Simulation summary

- Mo3VN4 (#187): r2SCAN-L density of electronic states g(E) within roughly 0.4 eV on either side of the Fermi level 0.373 states/eV per atom
- Sn3In3Au4 (#156), Ag replacing Au (site 1 of 4), 1 in 12: HSE06 density of electronic states g(E) within roughly 0.4 eV on either side of the Fermi level 0.324 states/eV per atom
- Heusler Co2MnGe: WC density of electronic states g(E) within roughly 0.4 eV on either side of the Fermi level 0.400 states/eV per atom, spin polarisation in the vicinity of the Fermi level 64.70 %, maximum site-projected spin moment 2.912 μB [measured: ordered moment = 3.25 μB (for Mn, XMCD)]
- Ni3Mn2Ge (#166), neutral Ni-on-Ge antisite, 24-atom cell: r2SCAN+rVV10 density of electronic states g(E) within roughly 0.4 eV on either side of the Fermi level 0.643 states/eV per atom, spin polarisation in the vicinity of the Fermi level -33.45 %, net magnetic moment of the simulation cell (spin only) 37.29 μB, maximum site-projected spin moment 4.033 μB
- Cu3Ni3Co (#8): r2SCAN-L density of electronic states g(E) within roughly 0.4 eV on either side of the Fermi level 0.906 states/eV per atom, spin polarisation in the vicinity of the Fermi level -58.54 %, maximum site-projected spin moment 1.701 μB
- MoW4Ta (#11), neutral W-on-Ta antisite, 24-atom cell: r2SCAN density of electronic states g(E) within roughly 0.4 eV on either side of the Fermi level 0.388 states/eV per atom
- Mo2AsP (P-6m2), neutral P vacancy, 36-atom cell: N12 density of electronic states g(E) within roughly 0.4 eV on either side of the Fermi level 0.581 states/eV per atom
- hafnium tritelluride (HfTe3) (#11): optB88-vdW density of electronic states g(E) within roughly 0.4 eV on either side of the Fermi level 0.310 states/eV per atom